DFT results

crystal  space group  case  method  remark  result  experimental value
ordered Hf0.5Zr0.5N  No. 123  fixed HfTiN2 cell  DFT (PBE)  -  C13 159.7 GPa; C33 882.0 GPa; C44 129.2 GPa; Hill-averaged Poisson ratio 0.284; speed of sound (longitudinal, polycrystalline) 7.556 km/s; transverse sound velocity v_t of the polycrystalline aggregate 4.153 km/s  -
rock-salt sodium iodide  -  -  DFT (PBE)  -  volume per atom 35 Å3/atom  volume 33.90 Å³/atom (diffraction)
cubic Sr2ZnMoO6  -  (110) plane strained biaxially by -2%  DFT (PBE)  -  strain energy 8.354 meV per atom; mean biaxial stress (tension positive) -5.134 GPa  -
NiSnO2Cl2  -  2D sheet, uniaxially strained by -0.75% along a shortest lattice vector  HSEsol  doubtful  IP 5.7 eV  -
TiF2Cl2  Cmmm  +0.5% biaxial strain in the (010) plane  DFT (r2SCAN)  doubtful  directional harmonic mean hole mass ⟨1/m_h*⟩⁻¹ 1.532 mₑ  -
FePtNi6  No. 25  -  DFT (PBE)  -  volume per atom 12 Å3/atom  -
CaBe2CS  No. 156  (0001) plane strained biaxially by +2.4%  GLLB-SC  -  calculated electronic band gap 2.6 eV  -
ordered Sn0.4Ge0.2Si0.4  No. 44  uniaxial [100] strain of +2.4%  GFN1-xTB (tight binding)  -  volume per atom 27 Å3/atom  -
PbGa2Te4  No. 119  -  SevenNet-0 (machine-learned potential)  -  lowest zone-center optical phonon frequency (negative if imaginary) -97.81 cm^-1  -
RbSnF3  Pm-3m  on the lattice of CsSnF3  DFT (PBE)  -  lowest zone-center optical phonon frequency (negative if imaginary) -182.4 cm^-1  -
NaCuI2O6  No. 7  -  PBE+rVV10L  doubtful: it includes the strain energy of another functional's geometry  formation energy per atom -0.7 eV atom⁻¹  -
rhombohedral moly disulfide  -  -  LDA (VWN)  -  m_e* 0.60 mₑ  MoS2 (P63/mmc): electron mass 0.85 m_e (approximate, electron-doped surface layer, density of order 1e13 cm-2, ARPES)
AgAl  No. 65  10 GPa  DFT (PBEsol)  -  mean density of states in a window of roughly ±0.2 eV centred on E_F 0.252 states/eV per atom; Fermi velocity averaged over the Fermi surface 10.15 10⁵ m/s  -
Hf2SnSiO8  No. 44  -  DFT (r2SCAN)  -  formation energy per atom -3.1 eV atom⁻¹  -
C11b Cr2Al  -  uniaxial [110] strain of -1%  DFT (PBE)  -  mean density of states in a window of roughly ±0.2 eV centred on E_F 0.876 states/eV per atom; Fermi velocity averaged over the Fermi surface 2.646 10⁵ m/s; strain energy 1.213 meV per atom; σ_uniaxial (tensile > 0) -2.983 GPa  -
ordered Ta0.25Nb0.75Co2  No. 160  uniaxial [0001] strain of +1.6%  DFT-LDA  -  calculated electronic band gap 0.0 eV  -
ordered GeS0.125Se0.875  No. 6  uniaxial [010] strain of +2.4%  HSE06@PBE  -  calculated electronic band gap 1.2 eV  -
AgIn  No. 166  -  DFT (PBE)  doubtful: it includes the strain energy of another functional's geometry  formation energy per atom 0.0 eV atom⁻¹  -
Ti6CN5  No. 10  uniaxial [010] strain of -1.5%  GFN1-xTB (tight binding)  -  strain energy 1.729 meV per atom; σ_uniaxial (tensile > 0) -4.496 GPa  -
ordered Sr0.75Ca0.25Se  No. 65  -  DFT (PBE)  -  calculated direct gap E_g,dir 2.224 eV  -
MnBiGaTe4  -  2D sheet, fixed MnBiInTe4 cell  RPBE  -  magnetic moment 0.7 μB/atom  -
Mg4SnGeSi2N8  No. 1  uniaxial [100] strain of +2.25%  DFT (PBE)  -  cell length a 5.281 Å; lattice parameter b 5.525 Å; length of lattice vector c 6.625 Å; calculated density 3.924 g/cm³; ⟨d_NN⟩ 1.883 Å; smallest first-neighbour distance of tin 2.038 Å  -
CoNiB2  No. 38  (001) plane strained biaxially by -3%  DFT-LDA  -  mean density of states in a window of roughly ±0.2 eV centred on E_F 0.481 states/eV per atom; Fermi velocity averaged over the Fermi surface 3.592 10⁵ m/s  -
rock-salt NaCl  No. 225  -  DFT-LDA  -  volume per atom 20 Å3/atom  volume 21.99 Å³/atom (293 K, diffraction)
CoNiGe2  No. 26  (100) plane strained biaxially by +2%  DFT (r2SCAN)  -  volume per atom 13 Å3/atom  -
Cd3SSeTe  No. 156  -  PBEsol0  -  calculated electronic band gap 1.2 eV  -
Zn3In2  No. 166  -  PET-OMat-S (machine-learned potential)  -  polycrystalline shear modulus in the Voigt-Reuss-Hill approximation 13.03 GPa; Hill Young's modulus E_H 35.32 GPa; C11 78.35 GPa; C12 36.34 GPa; C13 30.56 GPa; C33 40.95 GPa  -
CaCdAsCl  No. 187  -  SCAN  -  calculated direct gap E_g,dir 0.245 eV  -
In2GaPAs2  No. 156  uniaxial [0001] strain of +1%  DFT (PBE)  -  volume per atom 27 Å3/atom  -
anatase titanium(IV) oxide  No. 141  (100) plane strained biaxially by -3%  SevenNet-l3i5 (machine-learned potential)  -  volume per atom 11 Å3/atom  unstrained TiO2 (I41/amd): volume 11.35 Å³/atom (298 K, diffraction)
diantimony tritelluride  No. 166  -  PET-MAD-S 1.6+D3(BJ) (machine-learned potential)  without LO-TO splitting  top zone-centre optical mode 180 cm^-1  highest zone-centre phonon 166.4 cm⁻¹ (Raman)
AlB2N3  No. 44  sheared by +1.5% between the [010] and [001] axes  DFT (PBE)  -  lowest zone-center optical phonon frequency (negative if imaginary) 352.9 cm^-1; average ε_∞ 4.781; n_∞ (orientational average) 2.187  -